1. tetragonal NbP (110) (I41md, no. 109), 4.7 Å film: PBE mean nearest-neighbour distance 2.498 Å, film thickness measured between the outermost atomic centers 3.803 Å, shortest interatomic distance 2.462 Å
2. monoclinic ordered GeS0.5Se0.5 (P21/m, no. 11), freestanding sheet, 1 layer: rev-vdW-DF2 cleavage energy 0.50 J m-2
3. orthorhombic InAuSn8 (C222, no. 21): LDA (remark: doubtful: the cell and its end members may not have kept one structure) mixing energy relative to AuSn4 and InSn4 in the Ccce structure -2.219 meV/atom
4. rhombohedral CdSiN2 (R3m, no. 160), point defect v_N× (4-fold site), 28-atom cell, from the pure elements: PBE formation energy E_f -0.37 eV
5. rhombohedral ordered AlP0.75As0.25 (R3m, no. 160): HSE06+D3(BJ) calculated lowest direct bandgap 3.042 eV
6. BaGa2H2 (P-3m1), O substituting for H, 1 in 12: PBE DOS near E_F (about ±0.4 eV) 0.103 states/eV per atom
7. tetragonal HfZrTiSiO8 (I-4m2, no. 119): MACE-MPA-0 (machine-learned potential) mean atomic volume 11.9 A^3/atom
8. Sc3GaN4 (Pm-3m): SevenNet-l3i5 (machine-learned potential) mean atomic volume 11.2 A^3/atom
9. tetragonal LaVO4 (110), 10.5 Å film: HSE06 calculated E_g 4.37 eV; vs experiment: bulk LaVO4 (monoclinic monazite, P21/c): band gap = 3.5 eV (powder)
10. orthorhombic Fe4CoNi3 (Cmmm, no. 65), point defect v_Ni× (next to 2 Co, 8 Fe and 2 Ni), 32-atom cell: r2SCAN DOS near E_F (about ±0.4 eV) 0.756 states/eV per atom, spin polarisation near the Fermi level -64.26 %, total magnetic moment per cell 60.17 μB, max. atomic spin moment m_s 2.985 μB
11. Al2O3, thin film exposing the (100) face, about 12 Å thick: PBEsol CBM depth below vacuum 2.58 eV
12. hexagonal CuInS2 (P63/mmc, no. 194), point defect In_i×, 32-atom cell: PBEsol maximum host-atom displacement Δr_max 0.689 Å
13. orthorhombic ordered W0.75Mo0.25Si2 (Pmmm, no. 47), point defect v_W× (site 1 of 2), 24-atom cell: PBEsol (remark: doubtful: the average over energy may be far from the value at the Fermi level itself, and can even change the other way) DOS near E_F (about ±0.4 eV) 0.159 states/eV per atom
14. hexagonal GeO2: r2SCAN (remark: doubtful: it includes the strain energy of another functional's geometry) formation enthalpy -1.78 eV atom⁻¹; vs experiment: formation enthalpy = -550 kJ/mol (298 K, thermochemical tables)
15. ThSb2, thin film exposing the (100) face, about 9 Å thick, with P for the outermost Sb: LDA vacuum work function 4.68 eV
16. tetragonal Ru2Al3 (I4/mmm, no. 139), point defect Ga_Al (next to 9 Al and 5 Ru), 1 in 27: PBE (remark: doubtful: it includes the strain energy of another functional's geometry) substitution energy 0.61 eV
17. rhombohedral TiTa2NbC4 (R3m, no. 160), point defect v_Ta× (site 2 of 2), 32-atom cell, from the pure elements: PET-MAD-S 1.6 (machine-learned potential) formation energy E_f 4.55 eV
18. orthorhombic NbRu3Al2 (Cmmm, no. 65): PBEsol formation enthalpy -0.62 eV atom⁻¹
19. CoSi2, thin film exposing the (111) face, about 12 Å thick, with W for the outermost Si: PBE (remark: doubtful) net magnetic moment μ 0.08 μB per atom
20. tetragonal BaSrBiCl (110) (P4/mmm, no. 123), 9.9 Å film: PBEsol ionisation energy 3.18 eV
21. trigonal ordered InAs0.5Sb0.5 (P3m1, no. 156), point defect Sb_i×, 36-atom cell: PBEsol maximum host-atom displacement Δr_max 0.189 Å
22. tetragonal ordered Ge0.5Si2.5N4 (I-4, no. 82), point defect Hf_Si (site 1 of 2), 1 in 10: PBEsol a 6.581 Å, unit-cell parameter c 6.644 Å, ⟨d_NN⟩ (dopant site, 4-fold coordination) 2.014 Å, ΔV_atom/V_atom 4.012 %
23. CoFe2 (Cmmm), (010) surface, 11.8 Å film: LDA net magnetic moment μ 2.26 μB per atom
24. cubic IrSi2 (111) (Fm-3m, no. 225), 6.6 Å film: vdW-DF-C09 (remark: doubtful: it includes the strain energy of another functional's geometry) E_surf 1.41 J m-2
25. monoclinic Zr3PtS4Te4 (Pm, no. 6), point defect Pt_Zr× (site 1 of 3), 24-atom cell: r²SCAN+D3(BJ) average nearest-neighbor outward relaxation at the defect site 0.031 Å, maximum host-atom displacement Δr_max 0.391 Å
26. VSnS4 (C2/m): LDA net magnetic moment μ 0.07 μB per atom
27. rhombohedral ordered SnS0.2Se0.8 (11-20) (R-3m, no. 166), 6.3 Å film: PBE calculated E_g 0.00 eV
28. rhombohedral PtNiCuAl3 (R3m, no. 160), point defect Ge_Ni, 1 in 4: r2SCAN substitution energy -0.76 eV
29. Au3In (Pmmn), (100) surface, 9.4 Å film: BLYP (remark: doubtful: it includes the strain energy of another functional's geometry) E_surf -0.07 J m-2
30. trigonal HgTe (10-10) (P3221, no. 154), 15.1 Å film: PBE ionisation energy 5.16 eV; vs experiment: HgTe (F-43m): ionisation energy = 5.5 eV (photoelectric threshold)
31. trigonal Cd3Zn3S4Se2 (P3m1, no. 156), point defect As_S (site 1 of 4), 1 in 12: r2SCAN (remark: doubtful: it includes the strain energy of another functional's geometry) substitution energy 2.63 eV
32. tetragonal Zn3STe2 (I-4m2, no. 119): PBE formation enthalpy -0.54 eV atom⁻¹